Calculated properties

* CHfN2Zr2 (P3m1, #156): PET-OMat-S (machine-learned potential) formation energy -1.57 eV atom⁻¹
* GeSb2S4, sheet, -0.5% biaxial strain in its plane: rev-vdW-DF2 (remark: doubtful) valence band maximum below the vacuum level 6.16 eV
* Hf2SSe5Zr (P3m1, #156), -1.6% biaxial strain in the (0001) plane: PBE+D3(BJ) strain perpendicular to the (0001) plane 0.599 %
* Ni (nickel) (Fm-3m, #225): PW91 elastic stiffness coefficient c12 158.2 GPa, elastic stiffness coefficient c44 124.4 GPa, maximum site-projected spin moment 0.655 Bohr magnetons, Poisson's ratio (Voigt–Reuss–Hill average) 0.299, polycrystalline longitudinal sound velocity 5.958 km s⁻¹, vt (polycrystal) 3.188 km s⁻¹; vs observed: C12 147.3 GPa (fcc), C44 124 GPa (single crystal, resonant frequency in saturating field), ordered moment 0.62 μB (for Ni, neutron scattering), Poisson's ratio 0.3 (fcc, 298 K), longitudinal speed of sound 6.04 km/s (polycrystal, 295 K), transverse speed of sound 2.96 km/s (polycrystal, 293 K)